NaMo3Se3 in P63/m by MACE-MPA-0+D3(BJ) (machine-learned potential) => V/N 20.0 Å³/atom
Sb4Se3TeS2 in Cm by PET-MAD-S 1.6+D3(BJ) (machine-learned potential) => V/N 27.2 Å³/atom
Sn2SbCl in R-3m by DFT-LDA => V/N 28.0 Å³/atom
Sc2GaN3 in Immm by PET-OMat-S (machine-learned potential) => V/N 11.0 Å³/atom
AgCuAs2S2 in Pmn21 by GGA-PBEsol => V/N 20.8 Å³/atom
ordered Ta0.5Nb0.5P in Imm2 by r2SCAN meta-GGA => V/N 15.8 Å³/atom
Ta3Ti in Fm-3m by PET-OMat-S (machine-learned potential) => V/N 18.0 Å³/atom
In4Al3GaN8 in Pm by DFT-LDA => V/N 12.7 Å³/atom
Hf2Ge in I4/mcm by MACE-MPA-0 (machine-learned potential) => V/N 19.4 Å³/atom
Na2VBiO6 in R3 by AM05 => V/N 13.1 Å³/atom
Li3PS2Se2 in Fmm2 by GGA-PBE => V/N 21.6 Å³/atom
Pb8SeS3Te4 in I4/mmm by r2SCAN meta-GGA => V/N 31.4 Å³/atom
ordered ZnS0.8Te0.2 in I-4m2 by GGA-PBEsol => V/N 20.8 Å³/atom
Hg5SSe2Te2 in R3m by PET-MAD-S 1.6 (machine-learned potential) => V/N 31.3 Å³/atom
ordered Cs0.25Na0.75 in P4/mmm by PBE+D3(BJ) => V/N 50.4 Å³/atom
Bi2SeS2 in Pm by PBE+D3(BJ) => V/N 26.4 Å³/atom
Pb6SSe2Te3 in C2/m by PET-OMat-S (machine-learned potential) => V/N 32.1 Å³/atom
Co2NiPtSi8 in I4/mmm by GGA-PBEsol => V/N 13.4 Å³/atom
NiFe in R-3m by GGA-PBEsol => V/N 10.8 Å³/atom; vs lab value: NiFe (P4/mmm): volume 11.49 Å³/atom (diffraction)
WFeGa2Ge2 in P-4m2 by MACE-MPA-0 (machine-learned potential) => V/N 15.6 Å³/atom
Ruddlesden-Popper Rb2CdCl4 by GGA-PBEsol => V/N 30.7 Å³/atom
Nb6InPb in Pm-3 by rev-vdW-DF2 => V/N 19.2 Å³/atom
ScGaO3 in R-3 by GGA-PBE => V/N 11.1 Å³/atom
AlGaPAs in Cm by GFN1-xTB (tight binding) => V/N 22.2 Å³/atom
CuNiS2 in P3m1 by GGA-PBEsol => V/N 15.2 Å³/atom
Pb2ZrTiO6 in P4mm by GGA-PBE => V/N 14.3 Å³/atom
NaSn2As2 in R-3m by CHGNet 0.3.0 (machine-learned potential) (remark: doubtful: it relaxed to a cell whose proportions differ from the given one's by over 8%) => V/N 26.3 Å³/atom; vs lab value: volume 25.55 Å³/atom (diffraction)
PtAs2 in C2/m by GGA-PBEsol => V/N 18.1 Å³/atom; vs lab value: PtAs2 (Pa-3): volume 17.70 Å³/atom (diffraction)
Hf2TiC3 in P-3m1 by PET-MAD-S 1.6 (machine-learned potential) => V/N 11.8 Å³/atom
Ca2CuO3 in Immm by GGA-PBEsol => V/N 12.2 Å³/atom; vs lab value: volume 12.56 Å³/atom (diffraction)
Ca2AsCl in P3m1 by PET-OMat-S (machine-learned potential) => V/N 30.5 Å³/atom
Ta4W2CN5 in Pm by GGA-PBE => V/N 11.4 Å³/atom